crystal  space group  case  experimental value  method  computed band gap [eV]
AlCu4Sc5  P4/mmm  uniaxial [100] strain of +1.5%  -  HSE06  0.00
ordered Zr2PtZn0.75Hg0.25  Immm  -  -  PBEsol  0.00
WS2  P-6m2  at 3 GPa  WS2 (P-6m2): optical gap 2.0 eV (film, 1 layer, photoluminescence)  HSEsol  1.70
Sn3Pt2  P21/m  biaxial ε∥ = +1.5%, (010) plane  -  BEEF-vdW  0.00
AgGa2S3Br  Cm  on the lattice of AgGa2S3I  -  DD-r²SCANH  2.88
Zr3Se2Te4  P-3m1  biaxial ε∥ = -2.25%, (0001) plane  -  HSE06+D3(BJ)  0.00
Au5Ir  C2/m  -  -  N12  0.00
CaSF  C2/m  -  -  HSEsol+SOC  3.45
Zn2CoY3  P4/mmm  under 1 GPa  -  PBEsol+DMFT  0.00
HfRuBr6  P-31m  -  -  B1WC  2.83
CuPtPTe2  Cmc21  biaxial ε∥ = +1%, (100) plane  -  OFR2  0.00
Hf2ZrSn2Se10  P-3m1  -2% biaxial strain in the (0001) plane  -  r²SCAN+D3(BJ)  0.50